{"formula": "NiAs-type PtSn", "xc": "r2SCAN, corrected for spin-orbit coupling", "ΔHf [eV atom⁻¹]": -0.57, "observed": "formation enthalpy -117 kJ/mol, or -0.607 eV per atom (give or take 0.022, at 298 K, by direct calorimetry)"}
{"formula": "ZrSnS3", "sg": "Pnma", "xc": "rev-vdW-DF2", "volume per atom [Å³/atom]": 23.8, "observed": "volume 23.63 Å³/atom (295 K, diffraction)"}
{"formula": "LuNi", "sg": "Pnma, #62", "xc": "revPBE", "volume per atom [Å³/atom]": 19.4}
{"formula": "LiCaAlF6", "sg": "P-31c, #163", "xc": "PBE+D3", "C33 [GPa]": 106, "C44 [GPa]": 49.8, "C66 [GPa]": 37.2}
{"formula": "hcp Cd", "sg": "P6_3/mmc, #194", "xc": "revTPSS", "K0 [GPa]": 61, "observed": "bulk modulus 46.7 GPa (hcp)"}
{"formula": "c-Si", "xc": "LAK", "remark": "the same as without the splitting, since it has no polar mode", "maximum phonon frequency at Γ with the non-analytical term correction [cm⁻¹]": 524, "observed": "zone-centre LO phonon 520 cm⁻¹ (single crystal, wafer substrate, Raman)"}
{"formula": "cubic SrCl2", "xc": "DFT (PBE)", "volume per atom [Å³/atom]": 29.1, "observed": "volume 28.30 Å³/atom (diffraction)"}
{"formula": "LiZnP", "sg": "F-43m", "xc": "r2SCAN+D4", "computed Eg^dir [eV]": 2.24}
{"formula": "Ag2WO4", "sg": "Pnn2, #34", "xc": "LAK", "computed Eg^dir [eV]": 2.35, "observed": "optical gap 3.22 eV (at an unstated temperature, on a commercial sample)"}
{"formula": "CePt2", "sg": "Fd-3m, #227", "xc": "vdW-DF3-opt2", "spin moment per Ce atom [μB]": 0.68}
{"formula": "Cs2Hg6S7", "sg": "P4_2nm, #102", "xc": "HSEsol", "computed Eg^dir [eV]": 1.41, "observed": "band gap 1.63 eV (single crystal, direct, undoped)"}
{"formula": "wurtzite CdSe", "sg": "P63mc", "xc": "DFT (PBE)", "isotropic shear modulus [GPa]": 14.6, "polycrystalline Young's modulus E [GPa]": 39.4, "Poisson coefficient ν in the isotropic approximation": 0.353, "C11 [GPa]": 65.2, "C12 [GPa]": 37.4, "C13 [GPa]": 30.8, "observed": "shear modulus 15 GPa (polycrystal, 298 K), Young's modulus 50 GPa, Poisson's ratio 0.37, C11 74 GPa (hexagonal, class 6mm), C12 46.09 GPa (single crystal, 300 K), C13 38.9 GPa"}
{"formula": "K2O2", "sg": "Cmce, #64", "xc": "r2SCANh", "volume per atom [Å³/atom]": 18.7, "observed": "volume 19.10 Å³/atom (diffraction)"}
{"formula": "pyrochlore Nd2Zr2O7", "xc": "revPBE", "ΔHf [eV atom⁻¹]": -3.27, "observed": "formation enthalpy -967.24 kcal/mol (298 K)"}
{"formula": "spinel ZnCr2S4", "sg": "Fd-3m", "xc": "optB88-vdW", "a [Å]": 10.008, "observed": "a = 9.94 Å (H1_1 (spinel type), diffraction)"}
{"formula": "CoPt3", "sg": "Pm-3m, #221", "xc": "DFT (PBE)", "C33 [GPa]": 322, "C44 [GPa]": 111, "C66 [GPa]": 111, "observed": "C44 102 GPa (L12 ordered (Cu3Au type), single crystal, 300 K, inelastic neutron scattering)"}
{"formula": "Heusler Ni2ZrAl", "xc": "MS2", "ΔHf [eV atom⁻¹]": -0.57}
{"formula": "CdCl2-type NiI2", "xc": "HSEsol", "remark": "of the electrons alone, at long wavelengths", "RI": 2.35, "Δn": 0.413}
{"formula": "AlI3", "sg": "P2_1/c, #14", "xc": "HSE06, corrected for spin-orbit coupling", "computed Eg^dir [eV]": 4.20}
{"formula": "CaTe2O5", "sg": "P21/c", "xc": "DFT (r2SCAN)", "remark": "of the electrons alone, at long wavelengths", "RI": 1.88, "Δn": 0.167}
{"formula": "Ag2Mo2O7", "sg": "P-1", "xc": "r2SCAN+D3", "a [Å]": 6.069, "b [Å]": 7.451, "c-axis length [Å]": 7.633, "α [degrees]": 111.57, "unit cell parameter beta [degrees]": 92.32, "interaxial angle gamma [degrees]": 113.83, "observed": "a = 6.095, b = 7.501, c = 7.681 Å (single crystal, single-crystal XRD, on the paper's own axes)"}
{"formula": "K2Zn(CN)4", "sg": "Fd-3m, #227", "xc": "BLYP", "isotropic shear modulus [GPa]": 5.00, "polycrystalline Young's modulus E [GPa]": 13.5, "Poisson coefficient ν in the isotropic approximation": 0.352, "C11 [GPa]": 23.4, "C12 [GPa]": 11.1, "C13 [GPa]": 11.1}
{"formula": "Cs2AgBiBr6 double perovskite", "xc": "MS2", "ΔHf [eV atom⁻¹]": -1.17}
{"formula": "B1 ZrC", "xc": "r2SCAN+D4", "K0 [GPa]": 233, "observed": "bulk modulus 227.9 GPa (NaCl type)"}
{"formula": "bcc Fe", "sg": "Im-3m, #229", "xc": "revPBE", "isotropic shear modulus [GPa]": 76.6, "polycrystalline Young's modulus E [GPa]": 201, "Poisson coefficient ν in the isotropic approximation": 0.314, "C11 [GPa]": 260, "C12 [GPa]": 140, "C13 [GPa]": 140, "observed": "shear modulus 82 GPa (α bcc), Young's modulus 200 GPa (bcc, average), Poisson's ratio 0.29 (α, bcc), C11 237 GPa (α, bcc, single crystal, 298 K), C12 140 GPa (α, 298 K)"}
{"formula": "CsErZnTe3", "sg": "Cmcm, #63", "xc": "r2SCAN+D3", "volume per atom [Å³/atom]": 35.2, "observed": "volume 35.01 Å³/atom (153 K, diffraction)"}
{"formula": "Cr5Ge3", "sg": "I4/mcm, #140", "xc": "DFT (r2SCAN)", "a [Å]": 9.738, "c-axis length [Å]": 4.972, "observed": "a = 9.41, c = 4.783 Å (D8_m (W5Si3 type))"}
{"formula": "Na3MoO4Cl", "sg": "P4/nmm, #129", "xc": "revPBE", "ΔHf [eV atom⁻¹]": -1.97}
{"formula": "MnP-type RhGe", "xc": "MACE-MPA-0 (a learned potential that was trained on PBE), at its own relaxed structure and not DFT's", "ΔHf [eV atom⁻¹]": -0.57, "observed": "formation enthalpy -113.8 kJ/mol (direct synthesis calorimetry)"}
{"formula": "cubic GaV4Se8", "xc": "RPBE", "ΔHf [eV atom⁻¹]": -0.67}
{"formula": "α-Fe2O3", "sg": "R-3c, #167", "xc": "r2SCAN+rVV10", "isotropic shear modulus [GPa]": 88.8, "polycrystalline Young's modulus E [GPa]": 234, "Poisson coefficient ν in the isotropic approximation": 0.319, "C11 [GPa]": 356, "C12 [GPa]": 171, "C13 [GPa]": 144, "observed": "shear modulus 92.8 GPa (hematite, 298 K), Young's modulus 228 GPa (298 K), Poisson's ratio 0.308 (hematite, polycrystal, 298 K, ultrasonic interferometry), C11 355.9 GPa (single crystal, 298 K, ultrasonic)"}
{"formula": "BaPd(IO3)4", "sg": "P1, #1", "xc": "DFT (PBEsol)", "computed Eg^dir [eV]": 2.01, "observed": "band gap 1.97 eV (UV-vis diffuse reflectance)"}